Simulation summary

Q: What does PET-OMat-S (machine-learned potential) give for Ta2NbPd (P4/mmm, no. 123)?
A: The V/N is 17.4 Å³/atom.

Task: estimate the OFR2 result for β-ZrSi (Cmcm, no. 63) (remark: doubtful).
Answer: average Fermi velocity 4.819 10⁵ m/s

Q: What does r²SCAN give for SrPt2In2 (I4/mmm, no. 139)?
A: The V/N is 23.1 Å³/atom.

Q: What does GGA-PBEsol give for Y2Si3Al3 (Pmmm, no. 47)?
A: The lowest optical-branch frequency at the BZ center (negative for an imaginary mode) is -52.57 1/cm.

Q: What does SCAN+rVV10 give for In2ZnHfN4 (Pm)?
A: The V/N is 14.4 Å³/atom.

Task: estimate the r²SCAN result for MgZn2O3 (P3m1, no. 156) (biaxial ε∥ = +2%, (0001) plane).
Answer: κl,avg (300 K) 32.50 W/m·K, lattice thermal conductivity perpendicular to the c axis at room temperature 35.81 W/m·K, phonon thermal conductivity along the c-axis at room temperature 25.88 W/m·K and directionally averaged lattice thermal conductivity at room temperature without isotope scattering 34.71 W/m·K

Task: estimate the DFT-LDA result for Ag2GaBSe2S2 (C2, no. 5).
Answer: harmonic average of the effective mass of holes over crystal directions 0.660 mₑ and Ag2GaBS4–Ag2GaBSe4 mixing energy (I-4 endmembers as reference) 2.202 meV/atom

Q: What does GGA-PBEsol give for Sc2PdCuAl4 (Amm2, no. 38)?
A: The lowest optical-branch frequency at the BZ center (negative for an imaginary mode) is 126.7 1/cm, the EPC constant λ is 0.261 and the electron mean free path at room temperature is 10.77 nm.

Task: estimate the HSE result for YNbSe4 (C2/c, no. 15) (biaxial ε∥ = -1%, (010) plane).
Answer: theoretical minimum direct energy gap 0.625 eV, strain energy 2.026 meV/atom and half-trace of the in-plane stress tensor (compression negative) -1.328 GPa

Q: What does PBEsol+D3(BJ) give for Ag2GaBSSe3 (P1, no. 1) (+2% biaxial strain in (001), no Poisson relaxation)?
A: The theoretical bandgap is 1.04 eV.

Q: What does PET-OMat-S (machine-learned potential) give for L12 Ni3Ga?
A: The highest Gamma-point phonon wavenumber of the calculated cell is 276.2 1/cm.

Q: What does HSE give for MgIn3O (Pm-3m, no. 221)?
A: The N(E) within ~0.2 eV of EF is 0.316 states/eV per atom, the elastic stiffness constant C11 is 48.79 GPa, the elastic stiffness constant C12 is 49.20 GPa and the elastic stiffness constant C44 is -8.54 GPa.

Q: What does PET-OMAD-S (machine-learned potential) give for white tin (Sn) (biaxial ε∥ = +1%, (110) plane) (remark: without LO-TO splitting)?
A: The maximum zone-center phonon frequency (no LO-TO splitting) is 129 1/cm.
As measured, unstrained Sn (beta-Sn, body-centred tetragonal, I41/amd) has a highest zone-centre phonon of 125.1 cm⁻¹ (300 K, Raman scattering).

Q: What does GGA-PBEsol give for WMo2Al (P42/mmc, no. 131)?
A: The V/N is 15.0 Å³/atom.

Task: estimate the r²SCAN result for Li2Al (Cmcm, no. 63) (in the Li2Ga lattice).
Answer: N(E) within ~0.2 eV of EF 0.235 states/eV per atom

Q: What does GGA-PBEsol give for Co3Ga2Al (P4/mmm)?
A: The elastic stiffness constant C33 is 275.0 GPa, the elastic stiffness constant C44 is 132.6 GPa, the νH is 0.299, the longitudinal wave velocity of the polycrystalline aggregate is 6.213 km/s, the polycrystalline transverse sound velocity is 3.324 km/s and the Debye characteristic temperature from elastic data is 491.4 K.

Q: What does r²SCAN give for InGaAlP3 (P3m1, no. 156)?
A: The V/N is 22.1 Å³/atom.

Task: estimate the evGW0@r²SCAN result for InGa2AlP4 (P3m1, no. 156).
Answer: theoretical minimum direct energy gap 2.156 eV

Q: What does DFT-LDA give for ScTa3Zr2 (P-62m, no. 189) (remark: doubtful: it includes the strain energy of another functional's geometry)?
A: The ΔEf is 0.26 eV per atom.

Task: estimate the PET-OMat-S (machine-learned potential) result for CuAuIn4 (P4/mmm).
Answer: ΔEf -0.14 eV per atom

Task: estimate the r²SCAN+D4 result for MgCdZn2 (Cmmm, no. 65).
Answer: N(E) within ~0.2 eV of EF 0.322 states/eV per atom

Task: estimate the GGA-PBEsol result for baddeleyite TiO2 (under +4.5% shear between [100] and [010]).
Answer: theoretical minimum direct energy gap 2.325 eV
When unstrained TiO2 (anatase, I41/amd) is measured, the smallest direct gap is 3.98 eV (experiment quoted from earlier work).

Task: estimate the HSE result for BaZrS3 (C2/m, no. 12).
Answer: V/N 26.1 Å³/atom

Q: What does r²SCAN give for Zn6SeTe5 (R3, no. 146)?
A: The harmonic average of the effective mass of holes over crystal directions is 0.284 mₑ.

Task: estimate the PET-OMat-S (machine-learned potential) result for TaRh2 (Cmmm, no. 65).
Answer: ΔEf -0.59 eV per atom

Task: estimate the HSE result for hcp Fe (P63/mmc) (+0.75% biaxial strain in the (11-20) plane).
Answer: lowest optical-branch frequency at the BZ center (negative for an imaginary mode) 255.4 1/cm

Task: estimate the AM05 result for YLuH4 (P4/mmm, no. 123) ((1,1) superlattice).
Answer: N(E) within ~0.4 eV of EF 0.214 states/eV per atom

Q: What does r²SCAN give for HfTa2W3 (P-3m1, no. 164)?
A: The ρλ along the c-axis is 8.398 10⁻¹⁶ Ω m².

Task: estimate the GGA-PBEsol result for GaAl6As7 (I-4m2, no. 119).
Answer: polycrystalline transverse sound velocity 3.194 km/s and Debye characteristic temperature from elastic data 372.8 K

Task: estimate the AM05 result for B-Ta2O5 (C2/c, no. 15) (remark: doubtful: it includes the strain energy of another functional's geometry).
Answer: ΔEf -2.90 eV per atom
Measurements on Ta2O5 (phase not stated) find a formation enthalpy of -2100 kJ/mol (298 K).

Task: estimate the HISS result for Sr2CaAu3Si6 (C2/m, no. 12).
Answer: N(E) within ~0.4 eV of EF 0.184 states/eV per atom

Task: estimate the optB88-vdW result for Sn3Si2 (I41/amd, no. 141).
Answer: V/N 29.7 Å³/atom